First-principles data

Task: estimate the HISS+SOC result for PbSeS (space group P4/mbm).
Answer: atomic volume 25.1 Å3/atom

Task: estimate the r2SCAN+D3(BJ) result for ordered GaTeCl₀.₅Br₀.₅ (space group P1̄) (P1̄ site ordering, fraction of unlike pairs = 50%).
Answer: direction-averaged hole mass mh (harmonic mean) 0.521 m_0 and relative energy E_rel (reference: Cm ordering) 0.294 meV atom⁻¹

Task: estimate the PET-OMat-S (machine-learned potential) result for NiAs-type PtSn (space group P63/mmc).
Answer: GH 38.94 GPa, E_VRH 105.5 GPa, elastic stiffness coefficient c11 150.0 GPa, elastic stiffness coefficient c12 106.7 GPa, elastic stiffness coefficient c13 84.12 GPa and elastic stiffness coefficient c33 255.8 GPa

Task: estimate the SevenNet-l3i5+D3(BJ) (machine-learned potential) result for CO2 (space group Pa-3) (at 1 GPa).
Answer: atomic volume 13.4 Å3/atom
In experiments on CO2 (Pa-3) at ambient pressure, the volume is 14.82 Å³/atom (150 K, diffraction).

Task: estimate the rev-vdW-DF2 result for 2H-NbS₂ (+1.5% uniaxial strain parallel to [11̄00]).
Answer: atomic volume 19.0 Å3/atom

Q: What does HSE06 give for Li₂SiSO₆ (space group R3)?
A: The atomic volume is 8.3 Å3/atom.

Q: What does r2SCAN give for CdPb₅S₂Se₄ (space group P1) (with the lattice vectors of CdHg₅S₂Se₄)?
A: The direction-averaged hole mass mh (harmonic mean) is 0.685 m_0.

Q: What does PBEsol give for MnNi₁₀ (space group C2/m) (+2.4% uniaxial strain parallel to [010])?
A: The magnetic moment is 0.83 μ_B/atom.

Q: What does r2SCAN give for A15 Nb₃Au (+1.5% uniaxial strain parallel to [001])?
A: The calculated energy gap is 0.00 eV.
Measurements on unstrained Nb3Au (Pm-3n) find a band gap of 0 eV (a metal, no gap).

Q: What does PET-MAD-S 1.6 (machine-learned potential) give for Pb₄ZnSeTe₄ (space group R3m) (remark: without LO-TO splitting)?
A: The maximum zone-center phonon frequency (no LO-TO splitting) is 143 cm^-1.

Task: estimate the rev-vdW-DF2 result for HfSe₃ (space group Cmcm) (-1% biaxial strain parallel to (010)).
Answer: calculated energy gap 0.00 eV
Experimentally, unstrained HfSe3 (P21/m) has a band gap of 1.02 eV.

Q: What does r2SCAN0 give for Y2CN2O2 (space group P-3m1)?
A: The calculated energy gap is 6.15 eV.

Task: estimate the LDA result for BaBiPS₄ (space group C2/m) (with the lattice vectors of BaBiBS₄).
Answer: density of electronic states g(E) within roughly 0.4 eV on either side of the Fermi level 0.225 states/eV per atom

Task: estimate the rev-vdW-DF2 result for Sn2WMoTe8 (space group P3m1).
Answer: atomic volume 27.7 Å3/atom

Q: What does HSE06 give for MgAg2SnTe4 (space group Aem2)?
A: The relative energy E_rel (reference: I4̄ ordering) is 7.114 meV atom⁻¹.

Q: What does r2SCAN+rVV10 give for Sn₂BiNbO₆ (space group R3) (+1.5% uniaxial strain parallel to [112̄0])?
A: The c is 19.59 Å, the calculated density is 6.000 g/cm³, the mean nearest-neighbour distance is 2.063 Å, the shortest O nearest-neighbour distance is 1.982 Å, the distance from oxygen to the furthest atom in its first coordination sphere is 2.362 Å and the ⟨ε⊥⟩ is -0.597 %.